compound; symmetry; system; measured; method; remark; E_form [eV/atom]
Sn2SiGeO8; Immm, #71; -; -; PBE; doubtful: it includes the strain energy of another functional's geometry; -1.74
PdPt3GeSi3; Pm; -; -; r2SCAN; doubtful: it includes the strain energy of another functional's geometry; -0.60
SnNiTi2; Ama2, #40; -; -; MACE-MPA-0 (machine-learned potential); -; -0.29
Ga4Li4SiGe3; P-43m, #215; -; -; PET-OMat-S (machine-learned potential); -; -0.21
hexagonal tripotassium antimonide; -; -; formation enthalpy -45 kcal/mol, or -0.488 eV/atom (Na3Bi type, 298 K); LDA; doubtful: it includes the strain energy of another functional's geometry; -0.45
ReMoNbS6; Cm, #8; -; -; PBE+D3(BJ); -; -1.01
MgZnF4; Cmmm; -; -; PET-MAD-S 1.6 (machine-learned potential); -; -3.24
B2 HgLi; -; -; formation enthalpy -87 kJ/mol (291 K, thermochemical data quoted from Bichowsky and Rossini); r2SCAN+SOC; doubtful: it includes the strain energy of another functional's geometry; -0.42
Zn2NaKF6; Fm-3m, #225; -; -; SevenNet-l3i5 (machine-learned potential); -; -2.54
hexagonal WSi2; P6422; -; WSi2 (I4/mmm): formation enthalpy -22.2 kcal/mol (298 K, listed as formation energy); LDA; doubtful: it includes the strain energy of another functional's geometry; -0.35
Pt3Zn2La; Cmmm, #65; -; -; PBEsol; -; -0.77
Sn2CdMgO6; R3, #146; -; -; r2SCAN; -; -2.00
CsKSnCl6; F-43m; -; -; PBE; -; -1.53
BiSb3Se2Te4; Cm, #8; -; -; MACE-MPA-0+D3(BJ) (machine-learned potential); -; -0.24
Hf2AgN3; R-3m, #166; -; -; PET-OMAD-S (machine-learned potential); -; -1.31
Sn2GeSi9; P31m; -; -; r2SCAN; -; 0.11
HfZrCl8; P2; -; -; r2SCAN; doubtful: it includes the strain energy of another functional's geometry; -2.11
pyrite palladium diselenide; -; -; -; PET-MAD-S 1.6 (machine-learned potential); -; -0.29
Rh5Ru; C2/m, #12; -; -; PBEsol; -; 0.01
MoSSe; P-3m1, #164; 2D form, 1 ML; -; r2SCAN+rVV10; doubtful: it includes the strain energy of another functional's geometry; -0.82
Mo2TaZrSi8; C222, #21; -; -; PBE; doubtful: it includes the strain energy of another functional's geometry; -0.42
Zr2Au; I4/mmm, #139; -; -; PBE; doubtful: it includes the strain energy of another functional's geometry; -0.40
Ga3AsSb2; P3m1, #156; -; -; PBEsol; -; -0.16
ordered Sn0.5Ge0.5Se; Pmc2_1, #26; 2D form, 1 ML; -; LDA; doubtful: it includes the strain energy of another functional's geometry; -0.17
Al2InScO6; R3, #146; -; -; LDA; -; -3.09
Al2B2P3N; Fmm2, #42; -; -; r2SCAN+D3(BJ); -; -0.40
smithsonite (zinc(II) carbonate); R-3c, #167; -; formation enthalpy -812.78 kJ/mol, or -1.6848 eV/atom (smithsonite, 298 K); MACE-MPA-0 (machine-learned potential); -; -1.58
Al3GaB2As5P; Cm, #8; -; -; PET-OMat-S (machine-learned potential); -; -0.16
Be5MgB4O12; P2/m, #10; -; -; MACE-MPA-0 (machine-learned potential); -; -2.49
PbBaGe2; C2/m, #12; -; -; LDA; doubtful: it includes the strain energy of another functional's geometry; -0.30
Al8NbTi2; Cm, #8; -; -; PBE; -; -0.35
ordered Sn0.25Si0.75; P3m1, #156; -; -; PET-OMAD-S (machine-learned potential); -; 0.13